tetragonal Ga3P2Sb [I-4m2]; GGA-PBEsol; volume: 22.7 Å3/atom
In3GaP3Sb [Cm]; MACE-MPA-0 (machine-learned potential); VRH shear modulus G: 25.07 GPa; Young's modulus E in the Hill approximation: 65.59 GPa; νH: 0.308; theoretical Vickers hardness (Hv, empirical model): 3.785 GPa; polycrystalline P-wave velocity: 4.343 km/s; transverse sound velocity vt of the polycrystalline aggregate: 2.286 km/s
hexagonal NaBrCl2 [P63/mmc]; rSCAN; calculated electronic band gap: 2.12 eV
cubic AuSnBi [F-43m]; PET-OMat-S (machine-learned potential); formation energy from the elements: -0.08 eV atom⁻¹
NaSrInF6 [P312]; optB88-vdW; volume: 16.2 Å3/atom
monoclinic Zn2Sb2O7 [C2/m]; MACE-MPA-0 (machine-learned potential); bulk modulus B: 75 GPa
tetragonal Sc4RhIn [P4/mmm]; r2SCAN+D3(BJ); density of states N(E) averaged over approximately EF ± 0.2 eV: 0.469 states/eV per atom; near-EF spin polarization: 4.86 %; largest local magnetic moment (spin contribution): 0.566 μB
orthorhombic Cs2Ag2TiS4 [C222]; HSE12s+SOC; bulk modulus B: 22 GPa
orthorhombic Cs2PbBrI3 [Immm], +0.8% (001) biaxial strain; GGA-PBEsol; average high-frequency dielectric constant: 4.234; mean long-wavelength refractive index: 2.058
orthorhombic LaAgO3 [Ama2]; revPBE0; bulk modulus B: 107 GPa
orthorhombic VNi [Cmmm], same cell size and shape as VRh; HISS; density of states N(E) averaged over approximately EF ± 0.2 eV: 0.734 states/eV per atom; Fermi velocity averaged over the Fermi surface: 2.819 10⁵ m/s
ScTaO4 [I-4m2]; vdW-DF-cx; hole effective mass mh* harmonically averaged over directions: 1.960 m0
tetragonal Mg2ZnO3 [I4/mmm], [110] axis strained by +2.4%, remaining dimensions unchanged; GGA-PBEsol; strain energy per atom: 4.043 meV per atom; uniaxial stress (tension positive): 5.798 GPa
trigonal Li2BaCaP2 [P-3m1]; GGA-PBEsol; formation energy from the elements: -0.99 eV atom⁻¹
trigonal In3P2 [P-3m1]; GGA-PBEsol (remark: doubtful); density of states N(E) averaged over approximately EF ± 0.2 eV: 0.326 states/eV per atom
trigonal KYS2 [P-3m1], same cell size and shape as KBiS2; DSH; calculated minimum direct band gap: 4.969 eV
NiAuAgIn2 [P3m1]; HISS; calculated electronic band gap: 0.00 eV
rhombohedral MnCo3 [R-3m]; HSE; density of states N(E) averaged over approximately EF ± 0.2 eV: 0.116 states/eV per atom; near-EF spin polarization: 94.88 %; largest local magnetic moment (spin contribution): 3.995 μB; vs measured: Co0.75Mn0.25 (alloy, Fm-3m): ordered moment = 0.6 μB (for Co, average moment)
tetragonal ordered Ca0.5Sr1.5Zn [P4mm]; GGA-PBEsol; single-crystal elastic constant C33: 33.61 GPa; single-crystal elastic constant C44: 14.67 GPa; unscreened plasma energy averaged over polarisation directions: 3.713 eV; free-carrier plasma energy in the ab plane: 3.787 eV; intraband plasma frequency ωp (E ∥ c): 3.561 eV; product of resistivity and electron mean free path, averaged over directions: 18.61 10⁻¹⁶ Ω m²
monoclinic HfTi4Mn [C2/m]; HSE (remark: without LO-TO splitting); highest phonon wavenumber at q = 0 (without LO–TO splitting): 322 cm⁻¹
CsCl-type AuMg; MACE-MPA-0 (machine-learned potential) (remark: without LO-TO splitting); highest phonon wavenumber at q = 0 (without LO–TO splitting): 184 cm⁻¹
Ru4GeSi3 [R3], at 4 GPa; optB86b-vdW; volume: 13.3 Å3/atom
monoclinic LaY3Sb2Se2 [Pm], ε_biax = -1.5% in the (100) plane, all other strains zero; GGA-PBEsol; frequency of the lowest Γ-point optical mode (negative values denote imaginary frequencies): 64.04 cm⁻¹
B2 ScCu [Pm-3m]; GGA-PBEsol; density of states N(E) averaged over approximately EF ± 0.4 eV: 0.835 states/eV per atom; VRH shear modulus G: 43.09 GPa; Young's modulus E in the Hill approximation: 112.8 GPa; single-crystal elastic constant C11: 140.9 GPa; single-crystal elastic constant C12: 76.72 GPa; single-crystal elastic constant C44: 52.47 GPa
rhombohedral ordered Ga0.5Al0.5N [R-3m]; HSE; calculated electronic band gap: 3.75 eV
cubic CoSnSi [F-43m]; PET-OMAD-S (machine-learned potential); volume: 15.8 Å3/atom
Mg3Rh2PtIn3 [P-62m]; HSE; frequency of the lowest Γ-point optical mode (negative values denote imaginary frequencies): 78.86 cm⁻¹
orthorhombic MgSi2O5 [Cmcm]; HSE; formation energy from the elements: -2.69 eV atom⁻¹
tetragonal WRu3In2 [P4/mmm]; AM05; density of states N(E) averaged over approximately EF ± 0.2 eV: 0.641 states/eV per atom
monoclinic Re3S4SeTe [Cm]; r2SCAN+D3(BJ); calculated electronic band gap: 0.00 eV
Ta2AlC MAX phase; HSE; density of states N(E) averaged over approximately EF ± 0.2 eV: 0.288 states/eV per atom
hexagonal Zr6PtSi2 [P-62m]; HSE; calculated electronic band gap: 0.00 eV